tetragonal LaTiO2Te (P4/mmm, no. 123) by DFT-PBE (remark: doubtful) => maximum atom-resolved spin moment 0.119 Bohr magnetons
cubic Cs2PbGeI6 (Fm-3m, no. 225) by DFT-PBEsol (remark: without LO-TO splitting) => highest optical phonon frequency at Γ 126 cm⁻¹
tetragonal Pb2ZrSnO6 (P4/mmm, no. 123) by DFT-PBEsol => calculated density 8.614 g cm⁻³, mean nearest-neighbour distance 2.211 Å, lattice parameter a 4.124 Å, c-axis lattice parameter 8.163 Å, mean distance d_avg of the 12 nearest atoms from the Pb site 2.906 Å
hcp nickel (P6_3/mmc, no. 194) by DFT-PBEsol => lattice parameter a 2.443 Å, c-axis lattice parameter 4.020 Å, calculated density 9.378 g cm⁻³, mean nearest-neighbour distance 2.443 Å; vs measured: a = 2.5, c = 4.09 Å (α, hcp); Ni (cubic, Fm-3m): density 8.9 g/cm³ (293 K)
In2SeS (P-6m2) by HSE06@PBE => calculated energy band gap 1.1 eV
tetragonal BTO, biaxial ε_∥ = -0.5%, (001) plane by GW (G0W0 from LDA) => calculated energy band gap 3.4 eV; vs measured: unstrained BaTiO3 (P4mm): band gap 3.1 eV (powder, diffuse reflectance)
hexagonal silicon carbide (SiC) (P6_3/mmc, no. 194) by GFN1-xTB (tight binding) => energy per atom referenced to the P63mc structure 853.9 meV atom⁻¹
orthorhombic Pd5NiGe3 (Amm2, no. 38), biaxial ε_∥ = -1.6%, (001) plane by BLYP => calculated energy band gap 0.0 eV
monoclinic GeSi3C (Cm, no. 8), biaxial ε_∥ = +3%, (001) plane by PET-OMat-S (machine-learned potential) => energy difference ΔE with respect to the unstrained lattice 18.25 meV atom⁻¹, mean in-plane normal stress in the tension-positive convention 5.707 GPa
W3MoO12 (Pmm2), +1.6% uniaxial strain along [010] by DFT-PBE (remark: doubtful) => electron effective mass m* 0.24 m_0
InAl2As3 (P3m1) by DFT (LDA) => electron effective mass m* 0.06 m_0
Ag2NiGe (P3m1), at 5 GPa by PW91 (remark: doubtful: the k-mesh, or the interpolation on it, may be too coarse) => average DOS within approximately ±0.2 eV of the Fermi level 0.339 states/eV per atom, average v_F 5.970 10⁵ m/s
CrF3 (R-3c), spins alternating (0001) planes by PBEsol+U => V/N 11 Å^3/atom
InI (Fm-3m) by PBE0 => calculated energy band gap 2.4 eV
MnBr2 (C2/m), on the lattice of MnCl2 by DFT (LDA) => maximum atom-resolved spin moment 4.363 Bohr magnetons; vs measured: unstrained MnBr2 (CdI2 type, P-3m1): ordered moment 5 μB (for Mn)
orthorhombic TiMoCoAl (Pmmm, no. 47), biaxial ε_∥ = -1.5%, (010) plane by r2SCAN+rVV10 => V/N 14 Å^3/atom